1. ordered Ba0.5Ca0.5Sb2O6 [P-31m]: DFT-PBE theoretical lowest direct band-gap energy E_dir 3.107 eV
2. ordered Ge0.5Si0.5O2 [P2]: DFT-PBE mean atomic volume 13.8 Å³ per atom
3. half-Heusler LiMgBi [F-43m]: GW (G0W0 from PBE) theoretical energy gap 1.41 eV; vs observed: band gap 0.4 eV (antifluorite type)
4. Fe3CoPt2 [P3m1]: EAM (force field) bulk modulus B 173 GPa
5. NbN [P63mc]: DFT-PBE mean atomic volume 13.3 Å³ per atom; vs observed: NbN (Fm-3m): volume 10.57 Å³/atom (diffraction)
6. ZnO [F-43m], biaxial ε∥ = -1%, (111) plane: LDA+U lowest ω_opt(Γ) (< 0 if imaginary) 432.9 cm⁻¹
7. PtCd3Se3Te [P4/mmm]: RPBE mean atomic volume 24.6 Å³ per atom
8. L12 Pd3Fe [Pm-3m]: DFT-PBEsol magnetic moment per atom 1.08 Bohr magnetons per atom; vs observed: saturation moment per atom 1.09 μB (experimental moment per formula unit)
9. monoclinic ZrO2 [P21/c], +1.5% biaxial strain in the (001) plane: DFT (LDA) hole effective mass (harmonic mean over directions) 2.393 m_0, energy difference ΔE with respect to the unstrained lattice 6.733 meV per atom, mean biaxial stress (tension positive) 6.240 GPa
10. Zr10Al3Sb3 [P-62m]: DFT-PBE formation energy -0.58 eV/atom
11. fcc Co: DFT-PBEsol DOS near EF (about ±0.2 eV) 1.144 states/eV per atom, Fermi-surface average of vF 3.740 10⁵ m/s, spin polarization near EF -73.56 %, Hill shear modulus 115.6 GPa, Hill-averaged Young's modulus 298.9 GPa, stiffness matrix element C11 331.8 GPa; vs observed: Young's modulus 199.7 GPa (β (fcc), 298 K), C11 225 GPa (298 K); Co (P63/mmc): shear modulus 79.3 GPa
12. FeCu3Co4Mn4Ni4 [I4mm]: DFT-PBE DOS near EF (about ±0.4 eV) 0.943 states/eV per atom, spin polarization near EF 4.70 %, largest on-site spin moment 2.826 μ_B
13. cubic BaSnO3 [Pm-3m], at 6 GPa: DFT-PBE theoretical lowest direct band-gap energy E_dir 1.381 eV; vs observed: BaSnO3 (cubic perovskite, Pm-3m) at ambient pressure: smallest direct gap 3.57 eV (single crystal, 300 K, STEM-EELS)
14. LuLaIr6B4 [P6/mmm], +3% uniaxial deformation along [0001]: DFT-PBE DOS near EF (about ±0.4 eV) 0.368 states/eV per atom, axial stress under uniaxial loading (tensile positive) 7.996 GPa
15. TaN [P63/mmc]: DFT-PBE mean atomic volume 10.8 Å³ per atom; vs observed: volume 9.89 Å³/atom (diffraction)
16. HgMn2O4 [C2/c]: WC (remark: doubtful: it includes the strain energy of another functional's geometry) formation energy -1.51 eV/atom
17. BPO4 [I222]: PBE+D3(BJ) me* 0.59 m_0
18. Sr2RuSnO6 [C2/m], +3% uniaxial strain along [001]: DFT-PBEsol magnetic moment per atom 0.20 Bohr magnetons per atom
19. 2H-CuScO2 [P63/mmc]: PBE0 theoretical lowest direct band-gap energy E_dir 4.615 eV; vs observed: CuScO2 (3-layer polytype, R-3m): optical gap 3.88 eV (powder, UV-vis absorption spectra)
20. Li2TaOsO6 [R3], biaxial ε∥ = -1.2%, (0001) plane: DFT (LDA) DOS near EF (about ±0.2 eV) 0.524 states/eV per atom, spin polarization near EF 30.35 %, largest on-site spin moment 1.010 μ_B
21. Al3NP2 [P3m1], at the lattice parameters of Ga3NP2: DFT-PBEsol Hill shear modulus 46.59 GPa, Hill-averaged Young's modulus 120.4 GPa, stiffness matrix element C11 153.8 GPa, stiffness matrix element C12 63.68 GPa, stiffness matrix element C13 55.63 GPa, stiffness matrix element C33 221.5 GPa
22. YBiAl2O6 [I-42m]: rVV10+U theoretical lowest direct band-gap energy E_dir 2.656 eV
23. wurtzite AlP [P63mc]: DFT-PBEsol lowest ω_opt(Γ) (< 0 if imaginary) 98.94 cm⁻¹, mean electronic dielectric constant ε∞ 8.390; vs observed: AlP (zinc-blende, F-43m): electronic permittivity 7.5
24. In2BSb3 [Imm2]: DFT-r2SCAN (remark: doubtful) DOS near EF (about ±0.2 eV) 0.046 states/eV per atom
25. Ta5VC6 [C2/m]: PET-OMat-S (machine-learned potential) bulk modulus B 308 GPa
26. ordered Hg0.5Zn0.5S0.875Se0.125 [P3m1]: Stillinger-Weber (force field) (remark: without LO-TO splitting) highest phonon wavenumber at q = 0 (without LO–TO splitting) 448 cm⁻¹
27. SnF2Br2 [Cmmm], biaxial ε∥ = +2.4%, (010) plane: PET-OMAD-S+D3(BJ) (machine-learned potential) mean atomic volume 27.7 Å³ per atom
28. ordered SnGe1.5Si0.5N4 [Cm], -2.4% uniaxial deformation along [001]: DFT-PBEsol me* 0.19 m_0
29. HfSe2, two-dimensional (2D) nanosheet, at the lattice parameters of TiSe2: rVV10 (remark: doubtful) E_vac − EF 5.10 eV
30. Al2MoO6 [P-31m]: PET-OMat-S (machine-learned potential) (remark: without LO-TO splitting) highest phonon wavenumber at q = 0 (without LO–TO splitting) 793 cm⁻¹
31. RbMn2O3 [R-3m]: DFT-r2SCAN largest on-site spin moment 4.430 μ_B
32. ZrNb2N3 [P-3m1]: rev-vdW-DF2 formation energy -1.46 eV/atom